Computed values

Crystal	Symmetry	Method	Result	measured
CsPbBi	Imm2, orthorhombic	HSE06 with spin-orbit coupling	computed band gap 0.70 eV	-
ZrSi2	Cmcm, orthorhombic	DFT (r2SCAN)	formation energy -0.66 eV per atom	formation enthalpy -159.41 kJ/mol, or -0.55073 eV/atom (298 K)
Na2ZnSiTe4	I-42m, tetragonal	HSE06 with spin-orbit coupling	computed band gap 1.07 eV	-
K3Ni2F7	I4/mmm, tetragonal	r2SCAN+U	volume 14.1 Å³ per atom	-
LiCo2O3	C2/m, monoclinic	r2SCAN+U	formation energy -1.50 eV per atom	-
YbOCl	R-3m, rhombohedral	the free ion's multiplets	free f ion's effective moment at 300 K 4.5 μB	-
MgS	F-43m	DFT (r2SCAN)	formation energy -1.65 eV per atom	MgS (rock-salt, Fm-3m): formation enthalpy -351 kJ/mol (298 K)
V3WB4	Pmm2, orthorhombic	DFT (PBE)	computed band gap 0.00 eV	-
Cs2Zn3Si2Se8	C2, monoclinic	r2SCAN+rVV10	formation energy -0.86 eV per atom	-
NaLi(BF4)2	P-4n2, tetragonal	r2SCAN0	volume 12.4 Å³ per atom	-
KBaInP2	Ima2, orthorhombic	DFT (PBE)	volume 31.4 Å³ per atom	-
β-Li3PO4	Pmn21, orthorhombic	AFQMC on cohesion (with the RPA's size correction)	cohesive energy by AFQMC 5.05 eV per atom; share of the cohesive energy that comes from correlation 33 %	-
VF4	I41md, tetragonal	r2SCAN+U+rVV10	volume 12.0 Å³ per atom	VF4 (P21/c): volume 12.83 Å³/atom (diffraction)
Cd3AsAt3	Amm2, orthorhombic	r2SCAN+rVV10	density 6.44 g/cm³	-
Cs2Ni(PO4)(OH)	P21/m, monoclinic	DFT (r2SCAN)	largest atomic moment 1.65 μB; magnetisation 0.00 T; lead of parallel spins over the best other order -10 meV per magnetic atom	-
Li2BeZnSb2	I-42d	DFT (r2SCAN)	volume 18.6 Å³ per atom	-